Calculated properties

HSEsol run on C15 CaAl2 finished: cell volume per atom = 21.0 Å³/atom [observed: volume 21.49 Å³/atom (diffraction)]
rVV10 run on Li2ZrF6 in P-31m, No. 162 finished: cell volume per atom = 11.2 Å³/atom [observed: volume 11.12 Å³/atom (diffraction)]
vdW-DF3-opt2 run on CoPt3 in Pm-3m, No. 221 finished: cell volume per atom = 14.4 Å³/atom [observed: volume 14.06 Å³/atom (diffraction)]
r2SCAN meta-GGA run on calcite-type FeBO3 finished: cell volume per atom = 8.9 Å³/atom [observed: volume 8.95 Å³/atom (diffraction)]
vdW-DF-cx run on alpha-InCl finished: cell volume per atom = 27.8 Å³/atom [observed: volume 29.56 Å³/atom (diffraction)]
PBE0 run on Heusler Co2TiSn finished: cell volume per atom = 14.1 Å³/atom [observed: volume 13.91 Å³/atom (diffraction)]
r²SCAN+rVV10 run on orthorhombic Cr7C3 finished: cell volume per atom = 9.2 Å³/atom [observed: volume 9.63 Å³/atom (diffraction)]
BEEF-vdW run on lime (CaO) finished: cell volume per atom = 14.3 Å³/atom [observed: volume 13.95 Å³/atom (298 K, diffraction)]
r²SCANh run on ErAu in Pm-3m, No. 221 finished: cell volume per atom = 22.1 Å³/atom [observed: volume 21.94 Å³/atom (diffraction)]
vdW-DF2 run on Co2TiGa in Fm-3m finished: cell volume per atom = 13.2 Å³/atom [observed: volume 12.50 Å³/atom (diffraction)]
B3LYP run on δ-AuSn finished: cell volume per atom = 24.9 Å³/atom [observed: volume 22.35 Å³/atom (diffraction)]
PET-OMat (a learned potential that was trained on PBE), at its own relaxed structure and not DFT's run on L12 NbRh3 finished: cell volume per atom = 14.8 Å³/atom [observed: volume 14.43 Å³/atom (diffraction)]
optB86b-vdW run on cubic EuTiO3 finished: cell volume per atom = 11.8 Å³/atom [observed: volume 11.91 Å³/atom (diffraction)]
HSE06 hybrid DFT run on L12 ScPt3 finished: cell volume per atom = 15.6 Å³/atom [observed: volume 15.50 Å³/atom (diffraction)]
HSEsol run on Na2SrGeS4 in R3c, No. 161 finished: cell volume per atom = 22.8 Å³/atom [observed: volume 23.15 Å³/atom (296 K, diffraction)]
optB86b-vdW run on Cr5Ge3 in I4/mcm, No. 140 finished: cell volume per atom = 12.6 Å³/atom
r²SCAN+rVV10 run on RTA (RbTiO(AsO4)) finished: cell volume per atom = 14.7 Å³/atom [observed: volume 14.90 Å³/atom (295 K, diffraction)]
DFT (PBEsol) run on HgSO4 in Pmn21, No. 31 finished: cell volume per atom = 12.8 Å³/atom [observed: volume 12.59 Å³/atom (diffraction)]
DFT-LDA run on ottemannite Sn2S3 in Pnma finished: cell volume per atom = 22.0 Å³/atom [observed: volume 23.28 Å³/atom (diffraction)]
PBEsol, at 300 K with vibrations, on the crystal relaxed again in that run on C15 LaAl2 finished: cell volume per atom = 22.1 Å³/atom
BLYP run on ZrB12 in Fm-3m finished: cell volume per atom = 8.0 Å³/atom [observed: volume 7.82 Å³/atom (293 K, diffraction)]
DFT (PBE) run on tetragonal SnO finished: cell volume per atom = 19.0 Å³/atom [observed: volume 18.13 Å³/atom (296 K, diffraction)]
r2SCAN meta-GGA run on Lu5Sn3 in P63/mcm, No. 193 finished: cell volume per atom = 26.1 Å³/atom
PET-OMATPES (a learned potential that was trained on r²SCAN), at its own relaxed structure and not DFT's run on GdSi in Pnma, No. 62 finished: cell volume per atom = 22.3 Å³/atom [observed: volume 22.12 Å³/atom (diffraction)]
vdW-DF3-opt2 run on CsCl-type LuPd in Pm-3m, No. 221 finished: cell volume per atom = 19.8 Å³/atom [observed: volume 19.91 Å³/atom (diffraction)]
B3LYP run on hcp Ru in P63/mmc, No. 194 finished: cell volume per atom = 13.8 Å³/atom [observed: volume 13.55 Å³/atom (diffraction)]
r2SCAN meta-GGA run on NdFeO3 in Pnma, No. 62 finished: cell volume per atom = 11.9 Å³/atom [observed: volume 11.82 Å³/atom (293 K, diffraction)]
vdW-DF-cx run on Li2In2GeSe6 in Cc, No. 9 finished: cell volume per atom = 25.5 Å³/atom [observed: volume 25.68 Å³/atom (296 K, diffraction)]
revPBE run on wurtzite-stannite Cu2CdGeS4 finished: cell volume per atom = 21.0 Å³/atom [observed: volume 19.85 Å³/atom (diffraction)]
r²SCAN+rVV10 run on SrHfO3 in Pnma, No. 62 finished: cell volume per atom = 13.5 Å³/atom
r²SCAN+D3 run on TlSe-type TlInTe2 finished: cell volume per atom = 33.2 Å³/atom [observed: volume 32.38 Å³/atom (diffraction)]
r2SCAN meta-GGA run on rutile-type FeF2 finished: cell volume per atom = 12.0 Å³/atom [observed: volume 12.17 Å³/atom (diffraction)]